Simulation summary

Formula  Space group  Case  Method  Remark  Result  experimental value
CHf2N4Ti3  I4mm  P-for-N substitution (site 2 of 4), 1 in 20  r2SCAN  doubtful  substitution energy 4.40 eV  -
B3LaO6  C2/c  Al-for-B substitution (3-fold site), 1 in 12  HISS  doubtful: the cell isn't fully relaxed  calculated widest gap near the Fermi level 8.250 eV; calculated gap between filled and empty levels 8.250 eV  -
Bi3S3SbTe3  Cm  neutral Cu in an interstitial position, 30-atom cell, from the pure elements  rVV10  -  defect formation energy 1.03 eV  -
chalcopyrite AgInS2  -  Ta-for-In substitution, 1 in 8  HISS  -  calculated widest gap near the Fermi level 1.512 eV; calculated gap between filled and empty levels 0.152 eV; net spin moment of the cell 2 μB; largest spin moment on one atom 1.055 μB  undoped AgInS2 (chalcopyrite, I-42d): band gap 1.87 eV (direct)
rock-salt NaCl  Fm-3m  (001) surface, 5.6 Å film  PBEsol+D3(BJ)  -  calculated smallest direct gap 5.197 eV  bulk NaCl (Fm-3m): band gap 9.0 eV (approximate, optical absorption)
3R-AgAlO2  -  Rh-for-Ag substitution, 1 in 7  r2SCAN  -  net spin moment of the cell 0.000 μB; largest spin moment on one atom 0.000 μB  -
Ba4Ni  Fdd2  neutral vacancy on the Ba sublattice (14-fold site), 30-atom cell  r2SCAN  -  density of states within about 0.4 eV of the Fermi level 0.986 states/eV per atom  -
W3Ti5Si8  Pmm2  neutral Si vacancy (site 3 of 4), 32-atom cell  BEEF-vdW  -  density of states within about 0.4 eV of the Fermi level 0.649 states/eV per atom  -
GeLa2Ni2Si  P-6m2  -  r2SCAN  -  lattice constant a 4.083 Å; lattice constant c 8.701 Å  -
Mo2S7Se3W3  Cm  -  PET-OMat-S (machine-learned potential)  doubtful: it includes the strain energy of another functional's geometry  energy of formation -0.76 eV/atom  -
wolframite-type NbO4Sc  P2/c  Ca-for-Sc substitution, 1 in 4  HSE06  -  calculated widest gap near the Fermi level 3.439 eV; calculated gap between filled and empty levels 1.361 eV; net spin moment of the cell 1 μB; largest spin moment on one atom 0.476 μB  undoped NbO4Sc (monoclinic wolframite-type, P2/c): band gap 4.8 eV (powder, UV-vis diffuse reflectance)
Hf2S9SeSn3  Cm  -  LDA  -  hole mass (harmonic mean over directions) 0.490 m_e  -